Calculated properties

According to WC, the (010) surface of HfTiSi₂ (space group P2₁/m, monoclinic) (d_slab = 7.4 Å) has a WF of 3.58 eV.
At the PBEsol level, the (100) surface of CoNiAl₂ (space group P2₁, monoclinic) (d_slab = 9.1 Å) shows a WF of 4.62 eV.
At the PBE level, the (110) surface of B2 NiMn (space group Pm3̄m, cubic) (d_slab = 6.2 Å) shows a WF of 4.55 eV.
According to LAK, the (100) surface of Pb3Se2Te (space group Immm) (6.7 Å film) has a WF of 4.49 eV.
At the PBEsol level, the (110) surface of ScVMnCo (space group P4mm, tetragonal) (d_slab = 6.2 Å) (remark: doubtful) shows a WF of 4.08 eV.
At the PBE level, the (101̄0) surface of TaMoN₂ (space group P3̄m1, trigonal) (d_slab = 4.9 Å) shows a WF of 4.65 eV.
According to LDA, the (11-20) surface of HfMoCN (space group P3m1) (8.9 Å film) has a WF of 3.90 eV.
Experiment gives VO2 (P21/c) a work function of 4.81 eV. According to LDA, the (001) surface of VO₂(R) (d_slab = 4.1 Å) has a WF of 4.87 eV.
At the PW91 level, the (111) surface of NiAs₂ (space group Fm3̄m, cubic) (d_slab = 13.4 Å) shows a WF of 4.76 eV.
According to PBE, the (11-20) surface of Si2CGe (space group R3m) (5.2 Å film) has a WF of 4.77 eV.
According to PBEsol, the (101̄0) surface of hexagonal NiTe (d_slab = 13.8 Å) has a WF of 4.69 eV.
At the LDA level, the (010) surface of TiVS₂ (space group Pmc2₁, orthorhombic) (d_slab = 5.8 Å) shows a WF of 2.43 eV.
As measured, WTe2 (Pmn21) has a work function of 4.9 eV ((001) face, laser ARPES). According to PBE+D3(BJ), a two-dimensional (2D) nanosheet of Td-WTe₂ (thickness of 2 layers) has a WF of 4.34 eV.
At the r2SCAN level, the (010) surface of FeNiB2 (space group Pmc21) (7.8 Å film) (remark: doubtful) shows a WF of 5.20 eV.
At the optB86b-vdW level, the (112̄0) surface of hexagonal MoP (d_slab = 8.1 Å) shows a WF of 4.77 eV.
At the r2SCAN level, the (111) surface of TaRu₃ (space group Pm3̄m, cubic) (d_slab = 8.9 Å) shows a WF of 4.72 eV.
At the PBE level, the (010) surface of PtNiGeSi (space group Pmc2₁, orthorhombic) (d_slab = 5.9 Å) shows a WF of 4.50 eV.
According to PBEsol, the (001) surface of LuNi4As2 (space group P42/mnm) (7.4 Å film) has a WF of 4.52 eV.
According to r²SCAN+rVV10, the (010) surface of WMo₂ (space group Cmmm, orthorhombic) (d_slab = 6.6 Å) has a WF of 4.96 eV.
At the PBEsol level, the (0001) surface of hexagonal diamond Sn (H-terminated 11.4 Å slab) shows a WF of 4.42 eV.
At the PBEsol level, the (112̄0) surface of LiMg₇ (space group P6̄m2, hexagonal) (d_slab = 7.9 Å) shows a WF of 3.54 eV.
According to PBE, the (101) surface of BaNi₂P₂ (space group I4/mmm, tetragonal) (d_slab = 7.5 Å) has a WF of 4.03 eV.
According to PBE, the (001) surface of Ag₂Cd (space group Immm, orthorhombic) (d_slab = 18.0 Å) has a WF of 4.05 eV.
At the vdW-DF-cx level, a two-dimensional (2D) nanosheet of tetragonal Bi₂Pd (thickness of 4 layers) shows a WF of 3.72 eV.
According to PBE, Bi(Sn) in a sheet of SnSe₂ (8.33% Bi doping) has a WF of 5.92 eV.
In the lab, PtSi (Pnma) shows a work function of 4.97 eV. At the PBEsol level, the (001) surface of MnP-type PtSi (d_slab = 11.8 Å) shows a WF of 4.77 eV.
According to r²SCAN+SOC, a (001) film of PdAu2 (about 12 Å thick, with Li for the outermost Au) has a WF of 2.67 eV.
In experiments on the (111) surface of Mo (Im-3m), the work function is 4.37 eV (single crystal, (111) face, recommended from several methods). At the r2SCAN level, the (111) surface of bcc Mo (d_slab = 5.4 Å) shows a WF of 4.00 eV.
According to LDA, the (311) surface of PdAl₂ (space group Fm3̄m, cubic) (d_slab = 3.6 Å) has a WF of 4.40 eV.
According to PBEsol, the (112̄0) surface of Si₅CGe₄ (space group R3m, rhombohedral) (d_slab = 7.5 Å) has a WF of 4.83 eV.
According to r2SCAN, the (100) surface of Mg₂Cu₂SnSb (space group Pmn2₁, orthorhombic) (d_slab = 6.5 Å) has a WF of 4.20 eV.
At the PBE level, the (110) surface of Fe3Al (space group Fm-3m) (6.1 Å film) shows a WF of 4.70 eV.